DFT-PBE run on ordered Ta0.75Nb0.25C (Pmm2) finished: density of states within about 0.2 eV of the Fermi energy = 0.849 states/eV per atom
EAM (force field) run on Co1 Cu7 (Pmmm) finished: lowest optical-branch frequency at the BZ center (negative for an imaginary mode) = 54.31 cm-1
optB88-vdW run on ZrRuN2 (R-3m), -1.5% uniaxial strain along [11-20] finished: calculated minimum direct band gap = 0.693 eV
PET-OMat-S (machine-learned potential) run on ordered In0.25Ga0.75N (P-43m) (remark: without LO-TO splitting) finished: highest phonon wavenumber at q = 0 (without LO–TO splitting) = 630 cm-1
DFT-PBEsol run on ordered Ta0.5Nb0.5P (Imm2), ordered Imm2 structure with 33% unlike-atom pairs finished: relative energy taking the Imm2 atomic ordering with 17% unlike-species pairs as zero = -0.485 meV atom⁻¹
vdW-DF-C09 run on Au1 Co3 (Pm-3m) finished: net spin moment = 1.26 μB/atom
DFT-HSE06 run on Mn1 O4 Si1 (Cmmm) (remark: not the ground state) finished: net spin moment = 0.50 μB/atom
DFT-PBEsol run on Fe (Fm-3m) finished: density of states within about 0.2 eV of the Fermi energy = 1.637 states/eV per atom, average vF = 3.777 10⁵ m/s, near-EF spin polarization = -8.26 %, Voigt–Reuss–Hill shear modulus = 188.6 GPa, modulus of elasticity (Hill average) = 467.1 GPa, stiffness matrix element C11 = 452.0 GPa; vs experimental value: Fe (Im-3m): Young's modulus 210 GPa (99% Fe); Fe (α, Im-3m): shear modulus 82 GPa (293 K)
DFT-PBEsol run on Ta3Mg (Pm-3n) finished: lowest optical-branch frequency at the BZ center (negative for an imaginary mode) = 27.60 cm-1
DFT-PBEsol run on Mo1 Nb1 O5 (Amm2), +1% (010) biaxial strain finished: calculated band gap = 0.00 eV
SCAN run on Ba2NbSnO6 (P4/mmm) (remark: doubtful: the k-mesh, or the interpolation on it, may be too coarse) finished: density of states within about 0.2 eV of the Fermi energy = 0.246 states/eV per atom
rVV10 run on Re4 S2 Se3 Te3 (P3m1) finished: enthalpy of formation = 0.03 eV per atom
DFT-PBEsol run on Ge3 Si2 Sn1 (P3m1), -2% strain applied along the [0001] axis finished: density of states within about 0.2 eV of the Fermi energy = 0.048 states/eV per atom, strain energy = 4.138 meV atom⁻¹, applied uniaxial stress (σ > 0 for tension) = -2.768 GPa
DFT (LDA) run on germanium(II) selenide, 2D form, uniaxial strain of +0.75% parallel to the shortest primitive vector finished: strain energy = 0.310 meV atom⁻¹, 2D uniaxial stress σ (positive in tension) = 0.326 N/m
DFT-r2SCAN run on ordered Sc0.75Al0.25N (C2/m) finished: atomic volume = 10.7 Å^3/atom
optB88-vdW run on Al1 N2 Y1 (P3m1) finished: K0 = 130 GPa
PET-OMat-S (machine-learned potential) run on Al1 As5 In6 Sb2 (Cm), +1% strain applied along the [010] axis finished: atomic volume = 30.6 Å^3/atom
HSE03 run on lanthanum yttriate (P3m1) finished: calculated minimum direct band gap = 5.734 eV
PET-MAD-S 1.6 (machine-learned potential) run on Ag1 Cd2 In1 S4 (Pmn21) finished: enthalpy of formation = -0.71 eV per atom
MACE-MPA-0 (machine-learned potential) run on Pb2 Se2 Sn1 Te1 (Immm) finished: K0 = 41 GPa
DFT-PBEsol run on cubic strontium titanium trioxide finished: atomic volume = 11.9 Å^3/atom; vs experimental value: volume 11.91 Å³/atom (diffraction)
HSE06+D3(BJ) run on Hf1 O8 Sn2 Zr1 (Pmmm) finished: calculated minimum direct band gap = 3.426 eV
PET-OMat-S (machine-learned potential) run on TaNbAs2 (Imm2), -0.5% biaxial strain in the (001) plane finished: strain energy = 0.863 meV atom⁻¹, mean biaxial stress (tension positive) = -1.564 GPa
MACE-MPA-0 (machine-learned potential) run on ordered Hg0.25Zn0.75S (Cm) finished: enthalpy of formation = -0.62 eV per atom
LDA (VWN) run on ZrSSe (P3m1) finished: orientationally averaged effective hole mass (harmonic average) = 0.341 mₑ
DFT-PBEsol run on Al3 Cu1 Ni1 Ru3 (Amm2), biaxially strained by +1% in the (001) plane, cell otherwise fixed finished: calculated band gap = 0.00 eV
DFT-PBEsol run on NiCo2Si6 (P-3m1), at 5 GPa finished: density of states within about 0.2 eV of the Fermi energy = 0.230 states/eV per atom
PET-OMat-S (machine-learned potential) run on carborundum (P3m1), -0.75% (0001) biaxial strain finished: strain energy = 2.161 meV atom⁻¹, mean biaxial stress (tension positive) = -4.475 GPa
GW (G0W0@PBE) run on ordered Sc0.5In0.5N (P3m1) finished: calculated band gap = 2.21 eV
rigid-ion Morse (force field) run on MgSiO3 (R3c) finished: lowest optical-branch frequency at the BZ center (negative for an imaginary mode) = 200.7 cm-1
WC run on chromium thiobromide, 2D form, in-plane uniaxial ε = +1.2%, ⊥ shortest lattice translation finished: VBM depth below vacuum = 5.98 eV
r²SCAN+D3(BJ) run on caesium lead fluoride (I4/mcm) finished: calculated band gap = 3.49 eV